First-principles data

crystal & symmetry & system & method & remark & result & observed \\
\hline
orthorhombic AlAmN2 & Fdd2 & - & DFT-HSE06 & - & calculated band gap E_g 1.75 eV & - \\
tetragonal HgBeSe2 & I-42d & - & DFT-HSE06 & - & calculated direct gap E_g^dir 1.86 eV; calculated E_g^SOC 1.76 eV & - \\
tetragonal BaCu4AsS2 & P4/mmm & - & DFT-r2SCAN & - & volume 17.6 Å3/atom & - \\
CdTiO3 & Pnma & (120) surface & DFT-r2SCAN & - & ionisation energy 7.24 eV & - \\
trigonal Li3TlGa2O6 & P-31m & - & DFT-HSE06 & - & calculated band gap E_g 2.99 eV & - \\
CsTbTeCl2 & Pnma & - & DFT-HSE06 & 4f levels left out & calculated direct gap E_g^dir 2.59 eV & - \\
triclinic Na7Mg8Au7HfSn3Sb2O28 & P1 & - & a hybrid's calculation of manganese's light (HSE06 ΔSCF on r2SCAN+U's structure, scaled to measurement) & - & Mn²⁺ photoluminescence (PL) energy 1.64 eV & - \\
rhombohedral Ba2CaB6O12 & R-3 & - & DFT-HSE06 & - & calculated direct gap E_g^dir 7.17 eV; calculated E_g^SOC 6.83 eV & optical gap 6.97 eV (single crystal, UV transmission cutoff) \\
cubic Zr4Sb3 & I-43d & - & r2SCAN+rVV10 & - & magnetization M 0.00 μB/atom & - \\
tetragonal LiInTe (1 0 2) surface & P4/nmm & - & r2SCAN+rVV10 & - & surface energy per unit area 0.30 J/m² & - \\
V2O(PO4) & I41/amd & - & DFT-r2SCAN & - & K_0 178 GPa & - \\
Ni2In-type Co2Ge (0001) surface & - & - & DFT-r2SCAN & - & work function φ 4.27 eV & - \\